DFT results

[RPBE] Zn3CdMgSe5 [R3m, no. 160]: electron effective mass = 0.13 electron masses
[DFT-PBE] Mo2Ta3C5 [Immm, no. 71], biaxial ε_∥ = -1%, (100) plane: longest distance from Ta to its first shell of neighbours = 2.217 Å, strain normal to the (100) plane = 0.706 %
[optB88-vdW] PbGeCO [P3m1, no. 156]: formation energy = -0.06 eV per atom
[DFT-PBE] AgCuHgI4 [P222], +2.4% biaxial strain in the (100) plane, other dimensions held (remark: without LO-TO splitting): highest zone-center phonon = 122 cm⁻¹
[DFT-PBE] SnC (tin monocarbide) [P3m1, no. 156]: hole mass (harmonic mean over directions) = 0.179 m_e
[DFT-PBEsol] α-magnesium metal, +3% (10-10) biaxial strain, out-of-plane dimension fixed: density of states within about 0.2 eV of the Fermi level = 0.431 states/eV per atom, energy relative to the unstrained cell = 9.435 meV/atom, mean in-plane stress, positive in tension = 2.248 GPa
[DFT (r2SCAN)] FeCoNa2F7 [Imma, no. 74]: largest spin moment on one atom = 4.260 μB
[rSCAN] cubic perovskite strontium zirconium oxide, pressurized to 4.5 GPa: volume = 13.9 Å³ per atom; vs experiment: SrZrO3 (Pnma) at ambient pressure: volume 13.79 Å³/atom (diffraction)
[DFT-PBEsol] CuK2Sb [Cmcm, no. 63], biaxial ε_∥ = -1%, (001) plane: calculated band gap = 1.05 eV
[DFT (r2SCAN)] GaLiSiO4 [C2/m, no. 12], pressurized to 4 GPa: calculated smallest direct gap = 4.584 eV
[AM05] pyrophanite (manganese(II) titanate), biaxial ε_∥ = -3%, (0001) plane: magnetic moment = 0.00 μB per atom
[DFT-PBEsol] Zn2Pb3SeTe4 [C2/m, no. 12], uniaxial strain ∥ [100]: +1.6%, transverse dimensions constant: energy relative to the unstrained cell = 0.558 meV/atom, uniaxial stress, positive in tension = 0.365 GPa
[DFT-PBEsol] NiK2O2 [I4/mmm, no. 139], biaxial ε_∥ = -1.2%, (001) plane: largest spin moment on one atom = 1.201 μB, energy relative to the unstrained cell = 1.247 meV/atom, mean in-plane stress, positive in tension = -0.722 GPa
[DFT-PBE] MgCdZn3Te5 [R3m]: formation energy = -0.54 eV per atom
[AM05] Pt3Mn [P4/mmm, no. 123] (remark: not the ground state): volume = 14.4 Å³ per atom; vs experiment: Pt3Mn (Pm-3m): volume 14.83 Å³/atom (diffraction)
[LDA (VWN)] MnCr2Sb3 [P-3m1, no. 164]: magnetic moment = 1.29 μB per atom